DFT results

Measurements on InN (P63mc) find a band gap of 0.7 eV (photoluminescence).
Task: estimate the HSE06+D3(BJ) result for wurtzite InN (space group P63mc).
Answer: calculated lowest direct bandgap 0.750 eV

In the lab, bulk TlInS2 (monoclinic layered, C2/c) shows a smallest direct gap of 2.28 eV (300 K, optical measurements).
Q: What does r²SCAN+rVV10 give for the (100) surface of TlSe-type TlInS2 (space group I4/mcm) (3.9 Å film)?
A: The calculated lowest direct bandgap is 1.821 eV.

Q: What does HSE06@PBE give for the (010) Ge2STe surface (space group Cm) (6.0 Å thick layer)?
A: The calculated lowest direct bandgap is 1.492 eV.

In experiments on CdS (P63mc), the band gap is 2.4 eV (295 K).
Q: What does HSE06@PBE give for wurtzite CdS (space group P63mc)?
A: The calculated lowest direct bandgap is 1.969 eV.

Q: What does HSE06@PBE give for a two-dimensional structure of WSeTe (space group P-3m1) (3L)?
A: The calculated lowest direct bandgap is 1.911 eV.

Q: What does r²SCAN+D3(BJ) give for the (110) surface of Li2ClF (space group P4/mmm) (7.2 Å film) (remark: doubtful: the cells may differ in a second way, such as a distortion that only some of them made, so their differences needn't come from the stated change)?
A: The calculated lowest direct bandgap is 7.001 eV.

As measured, bulk MgSiO3 (enstatite, Pbca) has a band gap of 8.8 eV (300 K, normal-incidence specular reflectance).
Task: estimate the HSE06@PBE result for the (001) face of high-temperature clinoenstatite (MgSiO3) (9.8 Å thick layer).
Answer: calculated lowest direct bandgap 5.025 eV

Task: estimate the HSE06@PBE result for SiGe (space group Ama2).
Answer: calculated lowest direct bandgap 1.034 eV

Task: estimate the HSE06 result for a film, in (110) orientation, of scandium palladium antimonide ScPdSb (around 9 Å in thickness, indices relative to the ordered structure's axes).
Answer: calculated lowest direct bandgap 0.380 eV

Q: What does r2SCAN give for the (001) surface of AgReO4 (space group I41/a) (8.5 Å film)?
A: The calculated lowest direct bandgap is 2.310 eV.

Q: What does optB88-vdW give for the (11-20) face of indium gallium phosphide In2GaP3 (space group P3m1) (6.1 Å thick layer)?
A: The calculated lowest direct bandgap is 0.831 eV.

In the lab, ZrO2 (tetragonal, P42/nmc) shows a smallest direct gap of 5.87 eV (film, nanostructure, 5 nm layers in Al2O3 nanolaminate, Al2O3 absorption subtracted, optical transmission and reflection).
Task: estimate the LDA result for the (100) t-ZrO2 surface (9.0 Å thick layer).
Answer: calculated lowest direct bandgap 3.026 eV

Q: What does HSE03 give for the (10-10) surface of Pb3S2Se (space group P-3m1) (11.0 Å film)?
A: The calculated lowest direct bandgap is 1.163 eV.

Q: What does HSE03 give for the (11-20) face of tin silicide SnSi3 (space group P3m1) (d_slab = 4.1 Å, hydrogen termination)?
A: The calculated lowest direct bandgap is 3.600 eV.

Q: What does HSE06@PBE give for tetragonal SiS2 (space group I-42d)?
A: The calculated lowest direct bandgap is 4.430 eV.

Task: estimate the LDA result for a two-dimensional structure of Ge4NF4Cl (space group Cm) (2L).
Answer: calculated lowest direct bandgap 1.855 eV